Calculated properties

Within r²SCAN, Hf4ZrC4O (space group R3m) (+1.6% uniaxial strain along [1-100]) is found to have an average DOS within approximately ±0.2 eV of the Fermi level of 0.279 states/eV per atom.
PtCrK₄F₁₂ (space group R3̄m) (+1% biaxial strain in the (0001) plane) was studied in r²SCAN, where its maximum spin magnetic moment on a single atom equals 1.650 μ_B, its E_strain equals 0.373 meV/atom and its average in-plane stress (σ_xx + σ_yy)/2 (tensile > 0) equals 0.352 GPa.
Within DFT-LDA, HfVS4 (space group P-3m1) (-3.6% biaxial strain in the (0001) plane) is found to have a theoretical band gap E_g of 0.00 eV.
Within GGA-PBEsol, Bi₄Cd₄CaSr (space group P2/m) (+1.5% biaxial strain in the (001) plane) is found to have a mean atomic volume of 31.2 Å³ per atom.
ordered Sc₀.₇₅Al₀.₂₅N (space group R3̄m) (-1% uniaxial strain along [11-20]) was studied in GGA-PBE, where its mean atomic volume equals 10.7 Å³ per atom.
BaSnHf2O6 (space group P4/mmm) was studied in MACE-MPA-0 (machine-learned potential) (remark: without LO-TO splitting), where its top zone-centre optical mode equals 766 cm^-1.
Within PET-MAD-S 1.6+D3(BJ) (machine-learned potential), HCl phase III is found to have a mean atomic volume of 18.3 Å³ per atom. Measurements on it find a volume of 19.77 Å³/atom (diffraction).
Within PBE+D3(BJ), HfSSe (space group R3m) (+2% uniaxial strain along [1-100], other dimensions held) is found to have a theoretical E_g^dir of 0.352 eV.